We ran r2SCAN on orthorhombic Mo₂NiB₂ and found that its calculated density is 8.85 g/cc, its signed distance to the hull of all other phases (positive above) is -24 meV/atom, its cohesive energy of the solid is 6.16 eV/atom and its total DOS at the Fermi energy is 0.35 per eV per atom. As measured, it has a density of 8.4 g/cm³.

When Hg₂TiTe₄ [I-4, #82] is calculated with HSE06 with spin-orbit coupling, the calculated E_gap is 0.7 eV.

When CsH [Pm-3m, #221] is calculated with QSGW, the calculated E_gap is 5.9 eV. In the lab, CsH (Fm-3m) shows a band gap of 4.4 eV (at zero pressure).

When BaIr₂B₂ [I4/mmm, #139] is calculated with r²SCAN+rVV10, the heat of formation is -0.6 eV/atom.

We ran DD-r²SCANH with spin-orbit coupling on MgCd₄Se₅ [I-4, #82] and found that its calculated E_gap is 2.3 eV.

We ran r2SCAN on LaRhGe [Pnma, #62] and found that its total magnetic moment per atom is 0.0 μB per atom.

When (H3O)Ge2HBr2 [R3m] (start: r²SCAN) is calculated with G₀W₀@r²SCAN, the lowest direct QP gap from one-shot GW starting from r2SCAN is 1.38 eV and the difference between the direct and fundamental band gaps (G0W0 from r2SCAN) is 0.00 eV.

We ran r²SCAN+rVV10 on ScNHI [Cmcm, #63] and found that its mean atomic volume is 20 A^3/atom.

When CaZrN2 [R-3m] is calculated with r2SCAN, the largest principal effective mass of holes is 0.97 mₑ, the splitting between the top two valence bands at the VBM is 0.00 eV, the minimum CB to CB+1 separation ΔE_min around the CBM is 4.22 eV, the minimum splitting between the top two valence bands near the VBM is 0.00 eV, the splitting between the spin-up and spin-down conduction band minima is 0.00 eV and the magnitude of the exchange splitting of the valence band edge is 0.00 eV.

We ran r2SCAN on MgHgPb [F-43m] and found that its calculated density is 8.47 g/cc, its signed distance to the hull of all other phases (positive above) is 203 meV/atom, its cohesive energy of the solid is 1.61 eV/atom and its total DOS at the Fermi energy is 0.25 per eV per atom.

We ran rev-vdW-DF2 on SbF₃ [Pnma, #62] and found that its calculated E_gap is 4.3 eV. In experiments on SbF3 (Ama2), the optical gap is 4.3 eV (UV-vis-NIR absorption edge).

When LiBaBr3 [Ama2] is calculated with r²SCAN+rVV10, the low-frequency dielectric constant is 9.

When La4N3 [Pm-3m] is calculated with PBEsol, the mean atomic volume is 20 A^3/atom.

We ran r2SCAN on Mg₃P₂ [R-3c, #167] and found that its optical dielectric constant is 7.36.

We ran r2SCAN on Na₃Cu₃P₂ [R-3m, #166] and found that its heat of formation is -0.4 eV/atom.

When K2AgBi [Cmcm] is calculated with HSE06, the heat of formation is -0.4 eV/atom.